DFT results

formula & space group & case & method & theoretical band gap [eV] & experimental value \\
\hline
rhombohedral ordered ZnTe₀.₂₅Se₀.₇₅ & R3m & - & hybrid DFT (HSE06) & 1.48 & - \\
rhombohedral Al₄CdSb₄S & R3m & - & hybrid DFT (HSE06) & 1.35 & - \\
β-lead dioxide & - & - & DFT (r2SCAN) & 0.00 & optical gap = 1.7 eV (β) \\
YAlSe3 & Ama2 & - & hybrid DFT (HSE06) & 2.72 & - \\
Sc4FeAl3 & Im-3m & - & DFT (r2SCAN) & 0.00 & - \\
monoclinic AgAsO₂ & P2₁ & - & hybrid DFT (HSE06) & 3.55 & - \\
cubic BiNaRb₂F₆ & Fm3̄m & - & hybrid DFT (HSE06) & 6.41 & - \\
tetragonal NbCuAg₂Te₄ & P4̄2m & - & an optimally tuned hybrid with spin-orbit coupling & 1.60 & - \\
orthorhombic MnCaNaO₄ & Cmcm & - & r²SCAN+U & 2.18 & - \\
cubic ZnNbTi₂ & F4̄3m & - & DFT (r2SCAN) & 0.00 & - \\
AcGaO3 & Pm-3m & - & DD-r²SCANH with spin-orbit coupling & 5.91 & - \\
tetragonal Sn₂HfO₆ & P4₂/mnm & - & hybrid DFT (HSE06) & 4.15 & - \\
rhombohedral InGeSe & R3̄m & - & DD-r²SCANH with spin-orbit coupling & 0.85 & - \\
orthorhombic ZrSbSe & Immm & - & hybrid DFT (HSE06) & 0.00 & - \\
orthorhombic SnCrCuSe₄ & Imma & - & hybrid DFT (HSE06) & 0.55 & SnCrCuSe4 (cubic, Fd-3m): band gap = 0.5 eV \\
cubic Pb₃GeTe₄ & Pm3̄m & - & hybrid DFT (HSE06) & 0.59 & - \\
rhombohedral GaZnPS & R3m & start: r²SCAN & GW (G0W0@r²SCAN) & 3.03 & - \\
MnGa & R-3m & - & DFT (r2SCAN) & 0.00 & - \\
rhombohedral Na₂SiTeO₆ & R3 & - & hybrid DFT (HSE06) & 5.26 & - \\
rhombohedral Y₄Ca₃O₉ & R32 & - & hybrid DFT (HSE06) & 5.39 & - \\
trigonal molybdenum sulfide selenide & P3̄m1 & - & hybrid DFT (HSE06) & 1.29 & MoSeS (P3m1): optical gap = 1.78 eV (film, 1 layer, 0 K, photoluminescence of the neutral exciton) \\
rhombohedral magnesium hexafluorostannate & R3̄ & - & r²SCAN+rVV10 & 6.31 & - \\
chalcopyrite AgInS2 & I-42d & - & GW (G0W0@r²SCAN) & 1.55 & band gap = 1.9 eV (chalcopyrite) \\
CuVSb2S6 & P1 & - & hybrid DFT (HSE06) & 0.92 & - \\